First-principles data

When tetragonal AgCuCdSiTe4 [I-4] (-1% (110) biaxial strain) is calculated with SevenNet-l3i5 (machine-learned potential), the energy relative to the unstrained structure is 1.229 meV/atom and the ⟨σ∥⟩ (tension positive) is -0.642 GPa. We ran r²SCAN on monoclinic In4NP2As [Pm] and found that its lowest optical-branch frequency at the BZ center (negative for an imaginary mode) is 47.36 cm-1. We ran GGA-PBEsol on tetragonal LaCuTe [P4/nmm] and found that its cell volume per atom is 26.2 Å^3/atom. We ran HSE on tetragonal HfRh2Pd [P4/mmm] and found that its cell volume per atom is 15.1 Å^3/atom. When MnIr3 [P4/mmm] (+1.5% biaxial strain in the (110) plane) is calculated with WC (remark: not the ground state), the N(E) within ~0.4 eV of EF is 1.022 states/eV per atom and the largest local spin magnetic moment μ_spin is 2.445 μ_B. We ran MVS on MgZnSe2 [P3m1] (at 3 GPa) and found that its calculated smallest direct gap is 3.302 eV. When hexagonal niobium diboride (-1.6% (10-10) biaxial strain) is calculated with MS2, the cell volume per atom is 8.9 Å^3/atom. When Sb3P [P-1] is calculated with rVV10, the lowest optical-branch frequency at the BZ center (negative for an imaginary mode) is 41.87 cm-1. We ran DSH on rhombohedral InAlS3 [R3c] (-1.5% [0001] uniaxial strain) and found that its calculated smallest direct gap is 3.021 eV. When cubic copper(I) tetracyanoborate [P-43m] is calculated with TPSS, the cell volume per atom is 16.1 Å^3/atom. When chalcopyrite silver selenogallate is calculated with TASK, the calculated smallest direct gap is 1.496 eV. As measured, it has a band gap of 1.8 eV (powder, optical band gap). We ran GGA-PBEsol on orthorhombic Ba2SnGe [Amm2] and found that its cell volume per atom is 34.9 Å^3/atom.